Simulation summary

Formula  Symmetry  Case  Method  Remark  Formation energy from the elements [eV atom⁻¹]  experimental value
Sr3NBi  P63/mmc  -  PET-OMAD-S (machine-learned potential)  -  -0.94  -
Ni2WCrBa2As4  C222  2/2 superlattice  DFT (r2SCAN)  doubtful: it includes the strain energy of another functional's geometry  -0.67  -
Ta3W3Au2  R32  1 + 1 superlattice  DFT-PBEsol  -  0.11  -
Cu2KRbC4  Pmmm  2/2 superlattice  DFT-PBEsol  -  0.38  -
SnInAu2Ag4  P3m1  1/1 superlattice  PBEsol+D3(BJ)  doubtful: it includes the strain energy of another functional's geometry  0.05  -
Ni2Rh4Sc2BC  P4/mmm  1/1 superlattice  OFR2  doubtful: it includes the strain energy of another functional's geometry  -0.57  -
PtNiTa  C2/m  2/2 superlattice  DFT (r2SCAN)  -  -0.53  -
Ir2Co3Ni3  Pmm2  1 + 1 superlattice  hybrid DFT (HSE06)  doubtful: it includes the strain energy of another functional's geometry  -0.12  -
Cs2PdSb2  Cmcm  -  DFT-PBEsol  -  -0.50  -
Ni2YbAs2  I4/mmm  -  DFT (r2SCAN)  -  -0.79  -
Cs2AuCuSe2  C2/m  -  r2SCAN+D4  -  -0.84  -
Ti2ZrHfGe8  Pmm2  2/2 superlattice  PET-MAD-S 1.6 (machine-learned potential)  -  -0.47  -
rock-salt hafnium nitride  Fm-3m  -  RPA@r2SCAN  -  -1.77  formation enthalpy -371 kJ/mol, or -1.92 eV/atom
BaSrMg6Ag4  Pmmm  1 + 1 superlattice  hybrid DFT (HSE06)  doubtful: it includes the strain energy of another functional's geometry  -0.19  -
Ru6Co4CuNi  P3m1  1 + 1 superlattice  hybrid DFT (HSE06)  doubtful: it includes the strain energy of another functional's geometry  0.06  -
In2Cu2Au2NiCo  P-4m2  1/1 superlattice  hybrid DFT (HSE06)  not the ground state; doubtful: it includes the strain energy of another functional's geometry  -0.13  -
SnCuNi2  Amm2  -  DFT-PBEsol  -  -0.16  -
TaNbCrMoC2  P3m1  1 + 1 superlattice  DFT (LDA)  doubtful: it includes the strain energy of another functional's geometry  -0.32  -
Heusler TiCo2Sn  Fm-3m  -  RPA@PBEsol  doubtful: it includes the strain energy of another functional's geometry  -0.38  formation enthalpy -154 kJ/mol (powder, 298 K, high-temperature direct synthesis calorimetry)
Hf2MgC  R-3m  -  RPA@r2SCAN  -  -0.51  -
Sn2Rh3Ir3  R-3m  2/2 superlattice  OFR2  doubtful: it includes the strain energy of another functional's geometry  -0.09  -
AlFeCr2  Immm  -  DFT-PBEsol  -  -0.15  -
Ir2Ti2SiGe  Pmn21  -  SevenNet-l3i5 (machine-learned potential)  -  -0.88  -
zinc cyanamide  R-3m  -  RPA@r2SCAN  -  -0.01  -
D019 Ir3W  -  -  DFT-PBEsol  -  -0.36  -
ZnAlAu  P4/mmm  4/4 superlattice  SevenNet-0 (machine-learned potential)  -  -0.31  -
T-YTaO4  I41/a  -  DFT-PBEsol  -  -3.35  YTaO4 (M' monoclinic, P2/c): formation enthalpy -2067 kJ/mol (powder, 298 K, oxide melt solution calorimetry with literature oxide enthalpies)
ZnMgC3  P2/c  2/2 superlattice  PET-OMat-S (machine-learned potential)  -  0.33  -
ZrScP2  R-3m  -  SG4  -  -1.52  -
CoFeMn2  Amm2  1/1 superlattice  MACE-MPA-0 (machine-learned potential)  -  0.04  -
GaInCr8  P4/m  1/1 superlattice  DFT (LDA)  not the ground state; doubtful  0.12  -
Zn2NaCsAsP  P4mm  1/1 superlattice  DFT (LDA)  doubtful: it includes the strain energy of another functional's geometry  -0.39  -